Calculated properties

ZnHfN2 [I4_1/amd, No. 141] by r²SCAN → cell volume per atom 11 Å^3/atom
alpha-PbO [P4/nmm], +2% uniaxial strain along [100] by r2SCAN+rVV10 → cell volume per atom 20 Å^3/atom; vs experiment: unstrained PbO (P4/nmm): volume 19.83 Å³/atom (295 K, diffraction)
Rh5CoAl6 [Cmmm, No. 65] by r²SCAN → cell volume per atom 13 Å^3/atom
YHCl2 [P6_3/mmc, No. 194], +0.5% uniaxial strain along [1-100] by rVV10 → cell volume per atom 20 Å^3/atom